First-principles data

[rev-vdW-DF2] Sc2Hf3Zr3N8 (Fmmm, no. 69): DOS within ~0.4 eV of EF = 0.296 states/eV per atom
[DD-r2SCANH] Y3Sc2InN6 (C2/m, no. 12): calculated maximum gap around the Fermi energy = 1.782 eV, calculated energy separation between the highest filled and lowest empty states = 1.782 eV
[PBEsol] Ag3Cu7 (P4/mmm), (101) surface, 11.2 Å film: workfunction = 4.43 eV
[MGGAC] K2Mg2CuAgSe4 (P-1): CBM effective mass = 0.64 m_0
[HSE06] HfTi3Cr3N7 (I4mm, no. 107), O_N (site 6 of 7), 14.3% O doping (remark: not the ground state): net μ_spin per cell = 9.046 μ_B, largest atomic spin magnetic moment = 3.158 μ_B
[PBEsol] Ca2AsH (Cmcm, no. 63), neutral V_H, 32-atom simulation cell: net μ_spin per cell = 1 μ_B, largest atomic spin magnetic moment = 0.038 μ_B
[r²SCAN] Sc4BiSe2 (P21/m, no. 11), Sn_Bi, 1-in-4 replacement: lattice parameter along the a axis = 3.936 Å, lattice parameter b = 12.84 Å, c = 6.591 Å, average distance from the dopant site to its 6 nearest neighbors = 2.970 Å, atomic volume change ΔΩ/Ω0 = -0.083 %
[HSE06] Sr2PdZn5 (P21/m, no. 11), Ni_Zn (3-fold site), 1-in-20 replacement: DOS within ~0.4 eV of EF = 0.400 states/eV per atom
[PET-OMat-S (machine-learned potential)] WNiAl (Cmmm, no. 65) (remark: doubtful: it relaxed to a cell whose proportions differ from the given one's by over 8%): lowest zone-center optical phonon frequency (negative if imaginary) = 129.3 cm⁻¹
[HSE06] TaIrNiZn (I-4m2, no. 119) (remark: doubtful: it includes the strain energy of another functional's geometry): ΔHf = -0.51 eV per atom
[optB88-vdW] ScAg2O4 (I41/a, no. 88) (remark: doubtful: it includes the strain energy of another functional's geometry): ΔHf = -1.51 eV per atom
[AM05] MoSi2-type Ti2Pd, Mn_Pd, 1-in-9 replacement (remark: doubtful: it includes the strain energy of another functional's geometry): ΔE_sub = 1.07 eV
[HSE06] YbAuIn2 (Cmcm, no. 63): ΔHf = -0.57 eV per atom
[r2SCAN+rVV10] WMoS2Te2 (Pm, no. 6), neutral W_Mo (site 1 of 2), 24-atom simulation cell: mean outward relaxation of the nearest neighbours around the defect = -0.002 Å, largest displacement of a host atom = 0.013 Å
[PBEsol] SrCa2Zn9 (C2/m), Mg substituting for Zn (site 3 of 3), 1 in 27: DOS within ~0.4 eV of EF = 0.432 states/eV per atom
[r2SCAN+rVV10+SOC] WSTe (R3m, no. 160), two-dimensional crystal, layer count 1 (remark: doubtful): IP = 5.88 eV
[SevenNet-l3i5 (machine-learned potential)] Sc8Ir2Cu3AuIn2 (Pm, no. 6): transverse acoustic velocity vT in polycrystalline form = 1.610 km s⁻¹, θD from elastic constants = 203.1 K
[r2SCAN+D3(BJ)+SOC] Si2CGe (Cm), neutral Si vacancy (site 3 of 8), 48-atom cell, from the pure elements (remark: doubtful: it includes the strain energy of another functional's geometry): ΔEf = -1.17 eV
[r2SCAN+rVV10] TaMo3S4Te4 (Pm, no. 6), neutral V_Te (site 2 of 4), 24-atom simulation cell: DOS within ~0.4 eV of EF = 0.204 states/eV per atom
[r2SCAN+SOC] Y3AuZn2 (P-3m1, no. 164), (11-20) face, 12.5 Å thick film: surface energy σ = 1.13 J m-2
[LAK] MgZrTiO5 (C2/m, no. 12), (001) face, 10.2 Å thick film: calculated lowest direct band-gap energy E_dir = 2.572 eV
[PBEsol] Hf2PtNiSi2 (R3m, no. 160): volume per atom = 17.1 Å³ per atom
[MACE-MPA-0 (machine-learned potential)] K2NbCl6 (P-3m1), (10-10) surface, 11.9 Å film: surface energy σ = 0.06 J m-2
[r2SCAN+rVV10] Pb3Ga3Ge2SbO14 (P321, no. 150), Cu_Pb, 1-in-6 replacement: ΔE_sub = 2.72 eV
[MEAM (force field)] Pt5Cu7 (C2/m, no. 12): lowest zone-center optical phonon frequency (negative if imaginary) = 78.08 cm⁻¹
[PBEsol] RbLi2BiCl6 (R-3, no. 148): lowest zone-center optical phonon frequency (negative if imaginary) = 45.09 cm⁻¹
[r²SCAN] BaSF (C2/m), (100) surface, 8.8 Å film: conduction band minimum below the vacuum level = 0.94 eV
[r²SCAN] Nb12Fe2PdRu (Fm-3, no. 202): DOS within ~0.4 eV of EF = 0.759 states/eV per atom, formation energy referenced to the Pm-3 phases of Nb6FeRu and Nb6FePd = -8.917 meV per atom
[rMS-RPBEl] Ca3SiO (Pm-3m, no. 221): volume per atom = 21.7 Å³ per atom [measured: Ca3SiO (Pnma): volume = 20.98 Å³/atom (diffraction)]
[WC] Na2Li2PbSb2, (10-11) thin film, slab thickness of about 8 Å, surface indexed in the ordered cell: conduction band minimum below the vacuum level = 3.04 eV
[HISS+SOC] ZrO2 (C2/m, no. 12), (010) face, 10.4 Å thick film: calculated lowest direct band-gap energy E_dir = 5.662 eV [measured: bulk ZrO2 (monoclinic, P21/c): smallest direct gap = 5.3 eV (electron energy loss spectroscopy)]
[PBEsol] Sr2CaTaO6 (C2/m): DOS within ~0.4 eV of EF = 0.969 states/eV per atom